- orthorhombic YAlSi (Cmcm): WC electronic density of states near the Fermi level (within about 0.2 eV) 0.287 states/eV per atom
- tetragonal InBN$_2$ (P-4m2), P = 1.5 GPa: MS-B86bl cell volume per atom 10 Å³/atom
- monoclinic BiIn$_3$Se$_6$ (Pm): r2SCAN+D3(BJ)+SOC conduction-band effective mass 0.25 m0
- rhombohedral HgSnCl$_6$ (R-3): DFT-r2SCAN wavenumber of the lowest-lying optical phonon at the Brillouin zone centre (negative if imaginary) 44.42 1/cm, relative permittivity ε$_r$ (electronic contribution, averaged over directions) 4.179, static refractive index n(0) averaged over directions 2.044
- tetragonal MoRu$_2$Ni (P4/mmm): DFT-r2SCAN wavenumber of the lowest-lying optical phonon at the Brillouin zone centre (negative if imaginary) 108.9 1/cm
- tetragonal ordered Zr$_{0.5}$Ti$_{0.5}$PtSi (P-4m2), under biaxial strain of -2.4% in the (100) plane, other dimensions fixed: DFT-HSE06 theoretical smallest valence-to-conduction band gap at the same k-point 1.776 eV
- tetragonal PbLaO$_2$Br (I4mm): DFT-HSE06 theoretical smallest valence-to-conduction band gap at the same k-point 4.191 eV
- LaYCo (Immm), at 6 GPa: DFT-HSE06 theoretical electronic band gap 0.0 eV
- monoclinic WAlO$_4$ (C2/m): SCAN theoretical electronic band gap 1.4 eV
- Hg2Zn4S3Se3 (P3m1): DFT-HSE06 theoretical smallest valence-to-conduction band gap at the same k-point 1.502 eV
- trigonal Nb$_3$Al$_3$Si$_2$C$_4$ (P-3m1): DFT-PBEsol elastic modulus C$_{33}$ 316.9 GPa, elastic modulus C$_{44}$ 48.41 GPa, Poisson's ratio from the Hill-averaged bulk and shear moduli 0.309, isotropic aggregate V$_P$ 7.401 km/s, speed of sound (shear waves, polycrystal) 3.888 km/s, θ$_D$^el 561.6 K
- zinc-blende BP (F-43m), -1.6% uniaxial strain along [001]: SCAN0 theoretical smallest valence-to-conduction band gap at the same k-point 5.097 eV, E(ε) − E(0) 3.354 meV per atom, axial stress under uniaxial loading (tensile positive) -5.734 GPa; vs experiment: BP (F-43m): smallest direct gap = 4.25 eV (film, photo- and electroreflectance)